Simulation summary

formula	symmetry	system	theory	result	experiment
ZnPt2Rh	Cmmm, #65	ε_biax = -4.5% in the (001) plane	DFT-r2SCAN	a-axis length 5.267 Å; b lattice parameter 7.253 Å; cell length c 2.906 Å; mass per unit volume 16.71 g/cm³; mean NN distance 2.634 Å; shortest Zn–neighbor distance in the first coordination shell 2.634 Å	-
A15 AuNb3	-	ε_biax = -1.5% in the (111) plane	DFT-r2SCAN	atomic volume 17.6 Å³ per atom	unstrained AuNb3 (Pm-3n): volume = 17.66 Å³/atom (diffraction)
Si7C	Amm2, #38	ε_biax = -2% in the (010) plane	DFT (LDA)	near-Fermi-level density of states (DOS, window half-width ≈ 0.2 eV) 0.136 states/eV per atom	-
Al2Ga2N3P	P3m1, #156	+2.4% [1-100] uniaxial strain, lateral dimensions fixed	DFT-r2SCAN	near-Fermi-level density of states (DOS, window half-width ≈ 0.2 eV) 0.036 states/eV per atom; strain energy 6.248 meV/atom; uniaxial stress σ (positive in tension) 6.392 GPa	-